Computed values

r2SCAN+rVV10 run on rubidium fluoride (R3m) finished: volumetric mass density = 4.00 g/cm^3, cohesive energy = 3.75 eV/atom [experiment: RbF (Fm-3m): cohesive energy 3.7 eV per atom (from formation heats); RbF (rock salt, Fm-3m): density 3.843 g/cm³ (300 K, X-ray density)]
DFT (r2SCAN) run on monocalcium aluminate (I-4) finished: magnetic moment per atom = 0.00 μB per atom
DFT (r2SCAN) run on ScAl2 (I4_1/amd) finished: mean atomic volume = 18.0 Å³/atom
r2SCAN+rVV10 run on BaGdAuSe3 (Cmcm) finished: mean atomic volume = 26.7 Å³/atom [experiment: volume 26.25 Å³/atom (diffraction)]
DFT (r2SCAN) run on RbCaYF6 (F-43m) finished: magnetic moment per atom = 0.00 μB per atom
r2SCAN+rVV10 run on KBS2 (C2/c) finished: bulk modulus B_0 = 27 GPa
DFT (PBE) run on thallium metavanadate (Pbcm) finished: volumetric mass density = 5.59 g/cm^3, energy above the convex hull of competing phases = -4 meV atom⁻¹, cohesive energy = 5.32 eV/atom [experiment: density 6.09 g/cm³ (290 K)]
r2SCAN+rVV10 run on Cs2MnI4 (P2_1/m) finished: formation energy per atom = -1.40 eV/atom
r2SCAN+U run on Sr5Cr5O14 (R-3m) finished: volumetric mass density = 5.07 g/cm^3, energy above the convex hull of competing phases = 19 meV atom⁻¹, density of states at the Fermi level = 0.39 per eV per atom
r2SCAN+rVV10 run on AcSnN (C2/m) finished: formation energy per atom = -0.90 eV/atom
hybrid DFT (HSE06) run on BaAg2SiSe4 (I-42m) finished: calculated bandgap = 1.20 eV [experiment: band gap 1.83 eV (tetragonal)]
DFT (r2SCAN) run on CsHgF (P4/nmm) finished: volumetric mass density = 6.61 g/cm^3, energy above the convex hull of competing phases = 72 meV atom⁻¹, cohesive energy = 2.51 eV/atom
r2SCAN+U, with Eu²⁺ and U = 5 eV run on EuSiF6 (R-3) finished: energy position of the first unoccupied 4f state from r²SCAN+U = 15.0 eV, top of the occupied 4f states (r2SCAN+U) = 4.1 eV
hybrid DFT (HSE06) run on Na3Mn2O5 (P-1) finished: E_g (HSE06) = 2.22 eV
DFT (r2SCAN) run on Ti2CN (R-3m) finished: mean atomic volume = 9.8 Å³/atom
DFT (r2SCAN) run on CuScS2 (P1) finished: volumetric mass density = 3.91 g/cm^3, energy above the convex hull of competing phases = 21 meV atom⁻¹, cohesive energy = 4.93 eV/atom
DFT (r2SCAN) run on Na3AlP2 (Ibam) finished: mean atomic volume = 22.2 Å³/atom [experiment: volume 22.63 Å³/atom (diffraction)]
r2SCAN+D4 run on tetraphosphorus decaoxide (I-43m) finished: formation energy per atom = -2.08 eV/atom [experiment: P4O10 (hexagonal, R3c): formation enthalpy -2984 kJ/mol (298.15 K, relative to white P)]
r2SCAN+rVV10 run on CsLuHf2O6 (P-3m1) finished: volumetric mass density = 9.27 g/cm^3, energy above the convex hull of competing phases = 121 meV atom⁻¹, cohesive energy = 7.02 eV/atom
DFT (r2SCAN) run on YOs2 (Fd-3m), (100) surface finished: surface energy γ = 2.36 J/m²
DFT (r2SCAN) run on Mn4NiRh2Pd (P4/mmm) finished: magnetic moment per atom = 2.29 μB per atom
DFT (r2SCAN) run on niobium oxytrifluoride (Cmcm) finished: formation energy per atom = -3.26 eV/atom
DFT (r2SCAN) run on Sr2NiNbO6 (P4/m) finished: mean atomic volume = 12.1 Å³/atom
DFT (PBE) run on HfAu (P4/nmm) finished: magnetic moment per atom = 0.00 μB per atom
DFT (r2SCAN) run on CrHf2CN2 (C2/m) finished: magnetic moment per atom = 0.34 μB per atom
r2SCANh run on calcite-type indium borate (R-3c) finished: calculated bandgap = 4.57 eV [experiment: band gap 5.4 eV (powder)]
DFT (r2SCAN) run on BePO3F (R3) finished: magnetic moment per atom = 0.00 μB per atom
DFT (r2SCAN) run on Li2MgBeH6 (P-1) finished: magnetic moment per atom = 0.00 μB per atom
r2SCAN+U run on Co3TiO6 (R3) finished: site magnetic moment (max.) = 2.52 μB, saturation magnetisation μ_0M_s = 0.83 T, energy change from FM to the most stable non-FM ordering = 8 meV per magnetic atom
DFT (PBE) run on CoOsO4 (I-4) finished: site magnetic moment (max.) = 1.78 μB, saturation magnetisation μ_0M_s = 0.10 T, spin polarization ratio at the Fermi energy (absolute value) = 70 %, energy change from FM to the most stable non-FM ordering = 120 meV per magnetic atom
DFT (r2SCAN) run on Cs2CeF6 (Fm-3m) finished: formation energy per atom = -3.55 eV/atom
DFT (r2SCAN) run on W2Mn4BeB2 (I4/mcm) finished: formation energy per atom = -0.20 eV/atom